DFT results

| compound | symmetry | system | method | remark | calculated lowest direct bandgap [eV] | experiment |
|---|---|---|---|---|---|---|
| BaPbTi2O6 | P4/mmm, tetragonal | lattice parameters set to BaPbHf2O6 values | HSE06 | - | 2.861 | - |
| BaAuTeF | P4/nmm | - | PBE0 | - | 2.183 | - |
| K4Na4SiGe3As8 | C2 | - | PBE0@PBE | - | 2.142 | - |
| SnBi2Sb2Te7 | P-3m1, trigonal | under an applied pressure of 1.5 GPa | LDA | doubtful: the gap is so narrow that the bands may be crossed or inverted | 0.052 | - |
| CaBaHfZrO6 | Pm, monoclinic | - | TPSS | - | 3.876 | - |
| CuSbOSe | R3m, rhombohedral | - | PBEsol | - | 1.037 | - |
| β-cristobalite SiO2 | I-42d, tetragonal | - | WC | - | 6.593 | SiO2 (P42/mnm): optical gap = 8.75 eV (single crystal, 290 K, optical absorption threshold) |
| InGaPAs | P3m1 | - | PBEsol | - | 0.264 | - |
| Li2MnF6 | P-31c, trigonal | spins antiparallel between neighbouring (0001) planes | PBE | - | 2.558 | - |
| Ba8Sb4OH2 | I4/mmm | - | HSE03 | - | 0.957 | - |
| HfZrTi2S8 | Pm, monoclinic | - | SCAN | - | 0.913 | - |
| akimotoite (MgSiO3) | - | under biaxial strain of +1.5% in the (0001) plane | HSE06+D3(BJ)-ATM | - | 7.625 | unstrained MgSiO3 (enstatite, Pbca): band gap = 8.8 eV (300 K, normal-incidence specular reflectance) |